Calculated properties

With PBEsol, we obtain for manganese vanadium oxide (MnVO3) (#148) (at p = 1.5 GPa) a net spin moment of 0.80 μ_B/atom.
Calculations on zinc germanium nitride (ZnGeN2) (#156) with PBEsol yield a calculated density of 5.968 g/cm3, an average nearest-neighbor distance ⟨d_NN⟩ of 1.881 angstrom, a cell parameter a of 3.175 angstrom and a c of 5.291 angstrom.
Calculations on Pb2AlTaO6 (P4/mmm) with LDA yield a Debye temperature from elastic constants of 493.7 K.
Calculations on cubic Sr2ZnMoO6 (at p = 2 GPa) with PET-OMat-S (machine-learned potential) yield an average volume per atom of 12.7 Å³ per atom. Experimentally, Sr2ZnMoO6 (I4/m) at ambient pressure has a volume of 12.46 Å³/atom (diffraction).
Calculations on WMoTe4 (P-3m1) (-1.6% biaxial strain in the (0001) plane) with HSE06@PBE yield a calculated bandgap of 1.04 eV.
Calculations on Sn3Ge5C2 (#44) with revPBE+D3(BJ) (remark: doubtful: the k-mesh, or the interpolation on it, may be too coarse) yield a near-Fermi-level density of states (DOS, window half-width ≈ 0.2 eV) of 0.158 states/eV per atom.
Calculations on PZT 50/50 (Pb2ZrTiO6) (#99) (-2.4% equibiaxial strain in (001)) with PBEsol yield a cell parameter a of 3.893 angstrom, a c of 8.914 angstrom, a calculated density of 7.982 g/cm3, an average nearest-neighbor distance ⟨d_NN⟩ of 2.042 angstrom, a shortest center-to-vertex distance in the Ti coordination polyhedron of 1.753 angstrom and a longest Ti–neighbour distance in the first coordination sphere of 1.753 angstrom.
Calculations on strontium palladium oxide (SrPdO2) (#123) (+2% equibiaxial strain in (100)) with PBEsol yield a near-Fermi-level density of states (DOS, window half-width ≈ 0.2 eV) of 0.529 states/eV per atom, a Fermi velocity averaged over the Fermi surface of 2.597 10⁵ m/s, an elastic strain energy of 6.395 meV atom⁻¹ and a mean biaxial stress (tension positive) of 3.701 GPa.
With HSE06, we obtain for Sr2Ti2O3Se3 (#65) (at p = 6 GPa) (remark: doubtful: the step to a band edge, which was taken from another method's bands, may not hold here) a calculated bandgap of 0.90 eV.
With PBEsol, we obtain for calcium lead titanium oxide (CaPbTi2O6) (#99) (ε_[110] = +1.2%, uniaxial) an average electron effective mass of 0.69 m_0.
Calculations on tetragonal barium titanate (#99) (+1.5% equibiaxial strain in (100)) with LAK yield a hole effective mass (harmonic mean over directions) of 1.276 m_0, an elastic strain energy of 3.087 meV atom⁻¹ and a mean biaxial stress (tension positive) of 2.663 GPa.
Calculations on LiCuClBr (#156) with PBE+U+SOC yield a calculated lowest direct bandgap of 2.671 eV.